{"formula": "AlF3", "sg": "P21/m", "experiment": "AlF3 (R-3c): bulk modulus = 53.06 GPa (powder, 295 K, diamond-anvil X-ray diffraction)", "xc": "r²SCAN", "bulk modulus [GPa]": 42}
{"formula": "Sr₂Ru₃O₁₂", "sg": "I4₁/a", "xc": "r²SCAN", "bulk modulus [GPa]": 36}
{"formula": "CsAgZn12Al2", "sg": "P321", "xc": "r²SCAN+rVV10", "bulk modulus [GPa]": 59}
{"formula": "ZnHfSiO4F2", "sg": "Pna21", "xc": "r²SCAN", "bulk modulus [GPa]": 104}